First-principles data

[r2SCAN meta-GGA] Rh: elastic constant C44 = 199.3 GPa [lab value: C44 = 184 GPa (fcc, 300 K)]
[DFT (PBEsol)] Pt3CoB4 [Pm]: volume = 10.5 Å³ per atom
[DFT (PBE)] MgCo₂O₄ [Fd3̄m], initial space group I41/amd: transverse speed of sound in a polycrystal = 3.801 km/s, elastic Debye temperature = 594.8 K
[DFT (PBE)] HfMoN₂ [P6̄m2], under biaxial strain of -4.5% in the (0001) plane, other dimensions fixed (remark: without LO-TO splitting): highest zone-center phonon frequency = 736 cm⁻¹
[DFT (PBE)] anatase TiO₂, biaxial ε∥ = -2%, (001) plane: energy relative to the unstrained cell = 7.237 meV/atom, mean in-plane stress, positive in tension = -4.852 GPa
[DFT (PBEsol)] CSi₃ [Fmm2]: density of states within about 0.2 eV of the Fermi level = 0.261 states/eV per atom, mean Fermi velocity = 6.532 10⁵ m/s
[Tersoff (force field)] 4H-SiC [P63mc], +1% biaxial strain in the (0001) plane: volume = 10.3 Å³ per atom [lab value: unstrained SiC (R3m): volume = 10.33 Å³/atom (diffraction)]
[DFT (PBEsol)] PdAuAg₂ [Pmm2], biaxial ε∥ = -2%, (001) plane (remark: doubtful): energy relative to the unstrained cell = 9.673 meV/atom
[DFT (PBE)] CrNbF6 [I4/mmm], +4.5% biaxial strain in the (001) plane, other dimensions held: calculated band gap = 0.00 eV
[PBE+D3(BJ)] Al₂AsBr [Cm]: mean distance from the As site to its first shell of neighbours = 2.434 Å
[DFT-LDA] PbZrO₃ [P4mm], lattice fixed to that of PbTiO₃: calculated smallest direct gap = 2.344 eV
[revPBE] Zr3SiO8 [Immm]: hole mass (harmonic mean over directions) = 1.789 m_e
[DFT (PBEsol)] α-CuInSe₂, uniaxially strained by +2.4% along [110]: volume = 24.3 Å³ per atom [lab value: unstrained CuInSe2 (I-42d): volume = 24.29 Å³/atom (diffraction)]
[PET-OMat-S (machine-learned potential)] Sr₃CrN₃ [P6₃/m], uniaxially strained by +2% along [11̄00]: volume = 20.5 Å³ per atom
[vdW-DF] Sr₂MnO₄ [I4/mmm]: net magnetic moment = 0.00 μB per atom
[PW91] Ta2VC3 [Immm], +2.4% biaxial strain in the (001) plane: volume = 10.9 Å³ per atom